First-principles data

r2SCAN run on argentic fluoride (AgF2) (Pbca), bands: r2scan finished: energy width W of the d bands nearest the Fermi level = 1.75 eV, largest transfer integral within the frontier d-band manifold = 0.208 eV, energy spread of the frontier d-orbital levels = 0.00 eV
r2SCAN run on Cs7Sm2Zn7 (P-3m1) (remark: 4f moments left out) finished: magnetic moment per atom = 0.0 μ_B/atom
the learned potential PET-OMATPES, at its own relaxed structure and not DFT's run on K2CoSb2 (Cmmm) finished: MLIP-relaxed volume = 30.98 Å^3/atom, MLIP formation energy of the MLIP-relaxed structure = -0.286 eV atom⁻¹, energy above hull after MLIP-only relaxation = 203 meV/atom
r2SCAN+rVV10 run on Cs3CoCl5 (I4/mcm) finished: density = 3.55 g/cm3, energy above the lowest-energy combination of other phases = -1 meV/atom, atomization energy per atom = 3.52 eV atom⁻¹
DD-r2SCANH with spin-orbit coupling run on Pb2Th5O12 (C2/m) finished: theoretical bandgap energy = 4.1 eV
LDA run on Cu3MoO6 (P1), compare: mixture finished: V_LDA = 10.43 Å^3/atom, LDA formation energy = -1.269 eV atom⁻¹, maximum local magnetic moment (LDA) = 0.16 μ_B
HSE06 run on MgH2 (Pn-3m) finished: theoretical lowest direct bandgap = 5.82 eV
optB86b-vdW run on Pd2TeCl2 (Imm2) finished: magnetic moment per atom = 0.0 μ_B/atom
HSE06 run on AlWO4 (P-1) finished: volume per atom = 10 Å^3/atom; vs expt.: AlWO4 (C2/m): volume = 9.78 Å³/atom (diffraction)
r2SCAN+U run on Li2CrO3 (Cm) finished: density = 3.74 g/cm3, energy above the lowest-energy combination of other phases = 143 meV/atom
PBE run on GdPd7Si (F-43m) finished: magnetic moment per atom = 0.8 μ_B/atom
r2SCAN run on Mn2NiAuSn2 (P-4m2) finished: E_f = -0.2 eV atom⁻¹
r2SCAN+U run on sodium tetrafluoroferrate(III) (NaFeF4) (Fdd2) finished: theoretical bandgap energy = 3.7 eV
r2SCAN run on LiAgZnF6 (P-31c) finished: magnetic moment per atom = 0.0 μ_B/atom
r2SCAN run on MnVF6 (P21/c) finished: theoretical bandgap energy = 0.0 eV
r2SCAN+U run on KSrFe2O3F3 (Pmma) finished: volume per atom = 13 Å^3/atom